Cl₆₀Co₈S₉ (space group #143) / DFT (r2SCAN) / density: 2.08 g/cm³ / energy above competing phases: 18 meV/atom / cohesive energy: 2.35 eV/atom
CaLa3ON3 (space group R3m) / an optimally tuned hybrid (PBE-based) / tuned share of exact exchange at short range: 14.6 % / spread of the Wannier function that it's tuned on: 2.46 Å²
NbTc2Ge (space group P63/mmc) / DFT (r2SCAN) / volume: 16.1 Å³ per atom
La4O5S (space group P-3m1), temperature: 300 / DFT (PBEsol) / share of the heat-carrying phonons' scattering that is by four-phonon collisions at 300 K by the Boltzmann equation in PBEsol: 17 % / free path beyond which half of the heat is carried at 300 K by the Boltzmann equation in PBEsol: 12.0 nm
delta-Ni₃Sb / DFT (r2SCAN) / formation energy: -0.10 eV per atom [measured: formation enthalpy -75.3 kJ/mol (δ)]
CaGePb₂S₄ (space group #166) / hybrid DFT (HSE06) / computed band gap: 1.23 eV
CaMg₂P₂ (space group #164) / r²SCAN+rVV10 / Fröhlich coupling α of the electrons: 0.93 / binding of the electrons' large polaron: 40.3 meV / Fröhlich coupling α of the holes: 0.85 / binding of the holes' large polaron: 37.0 meV / mean energy of the longitudinal polar phonons: 43 meV / static permittivity behind the polarons: 13.2
FK₄Se₄Ta (space group #215), gap: G0W0, wavelength: 589, thickness: 500 / G0W0@r²SCAN / computed band gap by G0W0 to which the spectrum is moved: 4.44 eV
Na₂SiTe₄Tl₂ (space group #15) / r²SCAN+rVV10 / volume: 32.5 Å³ per atom
Br₄I₂Rb₂Te (space group #87) / r²SCAN+rVV10 (remark: without LO-TO splitting) / highest zone-center phonon frequency: 182 cm⁻¹
LiMg2Tl5 (space group R-3m) / DFT (r2SCAN) / net magnetic moment: 0.00 μB per atom
Li5Pd4Zn2Ga7 (space group P-3m1) / DFT (PBEsol) / mean linear thermal expansion at 300 K in the full quasi-harmonic approximation by PBEsol: 23.0 10⁻⁶/K / share of the other modes' expansion at 300 K that stiffening modes cancel, by PBEsol: 0.0 % / product of the bulk modulus at 0 K and the squared mean linear expansion at 300 K by PBEsol: 35.7 J/(m³ K²)
AsCdCuSe₄ (space group #82) / LAK / computed excess of the least direct gap over the band gap in LAK: 0.00 eV
LiZnP (lithium zinc phosphide) (space group #129) / DFT (r2SCAN) / volume: 16.0 Å³ per atom [measured: LiZnP (F-43m): volume 16.08 Å³/atom (diffraction)]
Cs₂Pt (caesium platinide) (space group #164) / DFT (r2SCAN) / volume: 46.0 Å³ per atom
AlCdInTe₄ (space group #82) / r²SCAN+rVV10 / density-of-states mass of the electrons: 0.52 mₑ / electron mass in the lightest direction: 0.44 mₑ / electron mass in the heaviest direction: 0.74 mₑ / electrons' distance to the next band at their edge: 0.64 eV / density-of-states mass of the holes: 2.08 mₑ / hole mass in the lightest direction: 0.66 mₑ
OPaS (space group #129) / DFT (r2SCAN) / volume: 16.5 Å³ per atom
VMoO5(OH) (space group P1) / DFT (r2SCAN) / formation energy: -2.01 eV per atom
KIrTe2 (space group R-3m), temperature: 300 / PET-OMat, anharmonic (SCPH), on a structure that the potential relaxed and DFT didn't / lowest static frequency in the superlattice at 300 K by SCPH in a learned potential: 21 cm⁻¹ / static frequency of the softest mode that doubles the cell at 300 K by SCPH in a learned potential: 21 cm⁻¹ / static frequency of the lowest optical mode at Γ, if it's polar, at 300 K by SCPH in a learned potential: 75 cm⁻¹ / anharmonicity σ at 300 K by SCPH in a learned potential: 0.20 / vibrational free energy at 300 K by SCPH in a learned potential: -47.4 meV per atom / temperature from which it is stable by SCPH in a learned potential: 0.0 K
RuRhSb2 (space group P21/c), no spin / DFT (r2SCAN) / formation energy: -0.39 eV per atom
Be₂P₂Zn (space group #164) / DFT (r2SCAN) / volume: 13.6 Å³ per atom
Al₂LiRh (space group #225) / DFT (r2SCAN) / phonon-limited resistivity at 300 K along the best direction in r2SCAN: 8.71 μΩ cm / ratio of the highest to the lowest resistivity by direction in r2SCAN: 1 / phonon-limited resistivity at 77 K by Ziman's formula in r2SCAN: 1.16 μΩ cm / rise of the phonon-limited resistivity with temperature at 300 K in r2SCAN: 0.384 % per K / Drude lifetime of the electrons at 300 K in r2SCAN: 10.4 fs / plasma energy in r2SCAN: 7.35 eV
Sr7NiGe (space group P-6m2) / DFT (r2SCAN) / formation energy: -0.20 eV per atom
NbOCl₂ (niobium(IV) oxychloride) (space group #5) / r²SCAN+rVV10 / density: 3.71 g/cm³ / energy above competing phases: -37 meV/atom / cohesive energy: 5.19 eV/atom